Calculated properties

Hf4PbGe (No. 97)
functional: TM
density of electronic states g(E) within roughly 0.2 eV on either side of the Fermi level: 0.390 states/eV per atom

Zr2HfGa5 (No. 107)
functional: DFT (PBEsol)
remark: without LO-TO splitting
highest optical phonon frequency at Γ: 258 cm-1

ordered Cs0.75Rb0.25PbI3 (No. 6)
functional: DFT (PBEsol)
mean high-frequency relative permittivity: 5.037
n_∞ (orientational average): 2.244

RaS (No. 225)
functional: DFT (PBEsol)
static dielectric constant κ: 15

ordered Cs0.5Rb0.5AsF4 (No. 5)
functional: DFT (r2SCAN)
remark: without LO-TO splitting
highest optical phonon frequency at Γ: 647 cm-1

AgCa2Br5 (C2/c)
functional: DFT (r2SCAN)
ΔH_f: -1.9 eV atom⁻¹

ZnSe, uniaxial strain ∥ [001]: +1.5%
functional: SOGGA
remark: without LO-TO splitting
highest optical phonon frequency at Γ: 213 cm-1
observed: unstrained ZnSe (zinc blende, F-43m): highest zone-centre phonon 205 cm⁻¹ (powder, 300 K, Raman scattering)

PtAu2Al (No. 119)
functional: DFT (r2SCAN)
remark: doubtful: the cell is unstable against strain in DFT
C11: 127.3 GPa
C12: 268.8 GPa
C13: 158.3 GPa
C33: 230.4 GPa
C44: 31.89 GPa